We ran r²SCAN on CaF₂ (space group P4₂/mnm) and found that its lowest optical-branch frequency at the BZ center (negative for an imaginary mode) is 39.67 cm^-1, its mean κ_lat (T = 300 K) is 8.093 W/(m K), its κ_ph(300 K) perpendicular to the c axis is 6.733 W/(m K), its phonon thermal conductivity along the c-axis at 300 K is 10.81 W/(m K) and its average lattice thermal conductivity of the isotopically pure crystal at 300 K is 8.119 W/(m K). As measured, CaF2 (Fm-3m) has a thermal conductivity of 10 W/(m K) (300 K) and a thermal conductivity of 9.7 W/(m K) (295 K, two-strip method). As measured, CaF2 (cubic, Fm-3m) has a thermal conductivity of 9.71 W/(m K) (single crystal, 309 K).

We ran PET-OMat-S (machine-learned potential) on Al₃AgTi₂ (space group Cmmm) (-0.75% isotropic strain within the (010) plane) and found that its lowest optical-branch frequency at the BZ center (negative for an imaginary mode) is 103.3 cm^-1.

When SnNaI₃ (space group Cmc2₁) is calculated with M08-HX, the theoretical direct band gap is 5.021 eV.

When RuBaF₆ (space group R3̄m) is calculated with r²SCAN, the density is 5.014 g/cm³, the average nearest-neighbor distance is 2.032 Å, the a-axis length is 7.513 Å, the cell parameter along the c axis is 7.162 Å and the mean distance between the ruthenium site and the 6 closest atoms is 1.923 Å.

When RhGe2 (space group Pnnm) is calculated with PBEsol+DMFT, the long-time d-shell moment in the paramagnet (maximum over sites) is 0.000 Bohr magnetons, the largest instantaneous d-shell magnetic moment is 1.173 Bohr magnetons and the QP mass enhancement is 1.028.

When Pd₃Pt (space group I4/mmm) is calculated with PET-OMAD-S (machine-learned potential), the ΔH_f is -0.03 eV atom⁻¹.

We ran HISS on Cd2SnO4 (space group C2/m) and found that its theoretical E_gap is 2.89 eV.

When ZrK₃NaSe₄ (space group P4̄3m) is calculated with LDA+SOC (remark: doubtful), the orientationally averaged effective hole mass (harmonic average) is 5.731 m0.